Simulation summary

At the DFT (PBEsol) level, In$_{2}$AlAs$_{2}$Sb [Imm2, #44] shows a D$_{calc}$ of 5.149 g/cm3, an average distance from each atom to its closest neighbor of 2.598 Å, a lattice parameter along the a axis of 4.301 Å, a lattice parameter b of 4.333 Å, a c-axis lattice parameter of 18.28 Å and a mean As-site bond distance (CN = 4) of 2.611 Å.
At the DFT (PBEsol) level, HgCuTa$_{2}$O$_{6}$ (mercury copper tantalum oxide) [R32, #155] shows a D$_{calc}$ of 10.12 g/cm3, an average distance from each atom to its closest neighbor of 2.054 Å, a lattice parameter along the a axis of 5.368 Å, a c-axis lattice parameter of 14.24 Å and a mean Hg-site bond distance (CN = 3) of 2.501 Å.
According to DFT (PBE), Ga$_{2}$PAs [Cm, #8] has a D$_{calc}$ of 4.579 g/cm3, an average distance from each atom to its closest neighbor of 2.415 Å, a lattice parameter along the a axis of 20.66 Å, a lattice parameter b of 3.980 Å, a c-axis lattice parameter of 6.885 Å and a lattice parameter β (conventional cell) of 109.4 deg.
According to DFT (r2SCAN), AlTaCSi [R3m, #160] has a D$_{calc}$ of 7.833 g/cm3, an average distance from each atom to its closest neighbor of 2.244 Å, a lattice parameter along the a axis of 3.038 Å, a c-axis lattice parameter of 19.73 Å and a mean Al-site bond distance (CN = 3) of 2.027 Å.
According to DFT (PBEsol), Cr$_{3}$GaP (chromium gallium phosphide) [Pm$\bar{3}$m, #221] has a D$_{calc}$ of 5.650 g/cm3, an average distance from each atom to its closest neighbor of 2.288 Å, a lattice parameter along the a axis of 4.225 Å and a mean P-site bond distance (CN = 6) of 2.113 Å.
When AlNb3 (Pm-3n) is measured, the density is 7.272 g/cm³ (X-ray). At the DFT (PBEsol) level, AlNb3 [Fm-3m] shows a D$_{calc}$ of 7.432 g/cm3, an average distance from each atom to its closest neighbor of 2.810 Å, a lattice parameter along the a axis of 6.489 Å and a mean Nb-site bond distance (CN = 8) of 2.810 Å.
At the DFT (r2SCAN) level, the Nb-Ta-Al compound Nb$_{3}$Ta$_{3}$Al$_{2}$ [Pmm2, #25] shows a D$_{calc}$ of 10.44 g/cm3, an average distance from each atom to its closest neighbor of 2.625 Å, a lattice parameter along the a axis of 5.105 Å, a lattice parameter b of 5.262 Å, a c-axis lattice parameter of 5.184 Å and a mean Ta-site bond distance (CN = 14) of 3.005 Å.
At the DFT (PBE) level, Ba2SnTiO6 [P4/mmm] shows a D$_{calc}$ of 6.456 g/cm3, an average distance from each atom to its closest neighbor of 2.190 Å, a lattice parameter along the a axis of 4.110 Å, a c-axis lattice parameter of 8.182 Å and a mean Ba-site bond distance (CN = 12) of 2.902 Å.
Experiment gives MoP (hexagonal, P-6m2) a density of 7.34 g/cm³ (298 K). According to DFT (PBEsol), MoP (molybdenum phosphide) [P6$_{3}$/mmc, #194] (wurtzite input cell) has a D$_{calc}$ of 6.091 g/cm3, an average distance from each atom to its closest neighbor of 2.340 Å, a lattice parameter along the a axis of 4.053 Å, a c-axis lattice parameter of 4.866 Å and a shortest interatomic distance involving Mo of 2.340 Å.
At the DFT (PBE) level, SrZrCu$_{4}$Si$_{4}$ (strontium zirconium copper silicide) [P4mm, #99] shows a D$_{calc}$ of 5.651 g/cm3, an average distance from each atom to its closest neighbor of 2.488 Å, a lattice parameter along the a axis of 3.980 Å, a c-axis lattice parameter of 10.12 Å and an average distance from the Cu site to its first coordination shell of 2.396 Å.
According to DFT (PBEsol), InGaAl4As6 [P3m1] has a D$_{calc}$ of 4.333 g/cm3, an average distance from each atom to its closest neighbor of 2.466 Å, a lattice parameter along the a axis of 4.061 Å, a c-axis lattice parameter of 19.91 Å and a mean As-site bond distance (CN = 4) of 2.489 Å.
According to DFT (r2SCAN), CuBiTe2 [R-3m] has a D$_{calc}$ of 8.142 g/cm3, an average distance from each atom to its closest neighbor of 2.929 Å, a lattice parameter along the a axis of 4.241 Å, a c-axis lattice parameter of 20.73 Å and a mean Te-site bond distance (CN = 6) of 3.004 Å.
At the DFT (r2SCAN) level, BaHfCr$_{2}$O$_{7}$ (barium hafnium chromium oxide) [Imma, #74] shows a D$_{calc}$ of 6.727 g/cm3, an average distance from each atom to its closest neighbor of 1.981 Å, a lattice parameter along the a axis of 6.762 Å, a lattice parameter b of 7.317 Å, a c-axis lattice parameter of 10.61 Å and a mean Cr-site bond distance (CN = 6) of 1.960 Å.
At the DFT (PBE) level, In$_{5}$AlSbPAs$_{4}$ [Pm, #6] shows a D$_{calc}$ of 5.023 g/cm3, an average distance from each atom to its closest neighbor of 2.615 Å, a lattice parameter along the a axis of 7.541 Å, a lattice parameter b of 4.330 Å, a c-axis lattice parameter of 10.66 Å and a lattice parameter β (conventional cell) of 90.09 deg.
According to DFT (PBEsol), Ag$_{5}$InBiO$_{6}$ (silver indium bismuth oxide) [P312, #149] has a D$_{calc}$ of 8.413 g/cm3, an average distance from each atom to its closest neighbor of 2.137 Å, a lattice parameter along the a axis of 5.855 Å, a c-axis lattice parameter of 6.376 Å and a mean Bi-site bond distance (CN = 6) of 2.228 Å.
At the DFT (PBE) level, Cu$_{3}$BrI$_{2}$ [Cc, #9] shows a D$_{calc}$ of 5.468 g/cm3, an average distance from each atom to its closest neighbor of 2.552 Å, a lattice parameter along the a axis of 7.309 Å, a lattice parameter b of 12.64 Å, a c-axis lattice parameter of 7.316 Å and a lattice parameter β (conventional cell) of 109.6 deg.
According to DFT (PBE), GaAlSb$_{2}$ (gallium aluminum antimonide) [P3m1, #156] has a D$_{calc}$ of 4.687 g/cm3, an average distance from each atom to its closest neighbor of 2.692 Å, a lattice parameter along the a axis of 4.389 Å, a c-axis lattice parameter of 7.226 Å and a mean Sb-site bond distance (CN = 4) of 2.695 Å.
When PbSnO3 (phase not stated) is measured, the density is 8.1 g/cm³. At the DFT (PBE) level, cubic perovskite PbSnO3 [Pm-3m] shows a D$_{calc}$ of 8.854 g/cm3, an average distance from each atom to its closest neighbor of 2.233 Å, a lattice parameter along the a axis of 4.124 Å and a mean Sn-site bond distance (CN = 6) of 2.062 Å.
Measurements on Ba2ZnWO6 (Fm-3m) find a = 8.122 Å (experimental value quoted from Iwakura et al.). At the DFT (PBEsol) level, double perovskite barium zinc tungstate shows a D$_{calc}$ of 7.747 g/cm3, an average distance from each atom to its closest neighbor of 2.137 Å, a lattice parameter along the a axis of 8.100 Å and a mean Zn-site bond distance (CN = 6) of 2.119 Å.
As measured, LaNi5 (P6/mmm) has a density of 8.3 g/cm³ (298 K, as-cast) and a = 5.018 Å (X-ray diffraction). At the DFT (PBEsol) level, CaCu5-type lanthanum pentanickel shows a D$_{calc}$ of 8.751 g/cm3, an average distance from each atom to its closest neighbor of 2.490 Å, a lattice parameter along the a axis of 4.914 Å, a c-axis lattice parameter of 3.923 Å and an average distance from the Ni site to its first coordination shell of 2.433 Å.
At the DFT (PBEsol) level, the Ni-Au-Sn compound Ni$_{4}$Au$_{5}$Sn$_{3}$ [P3m1, #156] shows a D$_{calc}$ of 13.65 g/cm3, an average distance from each atom to its closest neighbor of 2.630 Å, a lattice parameter along the a axis of 4.345 Å, a c-axis lattice parameter of 11.73 Å and an average distance from the Au site to its first coordination shell of 2.942 Å.
Experiment gives EuTe (Fm-3m) a density of 6.48 g/cm³ and a = 6.603 Å (NaCl type). According to DFT (PBEsol), EuTe (europium telluride) [Fm$\bar{3}$m, #225] has a D$_{calc}$ of 7.178 g/cm3, an average distance from each atom to its closest neighbor of 3.186 Å, a lattice parameter along the a axis of 6.372 Å and a mean Te-site bond distance (CN = 6) of 3.186 Å.
At the DFT (PBEsol) level, TlNbO3 [Pbcm] shows a D$_{calc}$ of 6.481 g/cm3, an average distance from each atom to its closest neighbor of 1.974 Å, a lattice parameter along the a axis of 6.007 Å, a lattice parameter b of 10.18 Å and a mean Nb-site bond distance (CN = 4) of 1.858 Å.
At the DFT (PBEsol) level, Ti$_{4}$C$_{3}$N [Pm$\bar{3}$m, #221] (-1.6% biaxial strain parallel to (001)) shows a D$_{calc}$ of 5.279 g/cm3, an average distance from each atom to its closest neighbor of 2.101 Å, a shortest N–X distance (X in the first shell) of 2.101 Å, a first-shell N bond distance (max.) of 2.151 Å and a lattice strain Δd/d$_{0}$ of the (001) planes of 0.730 %.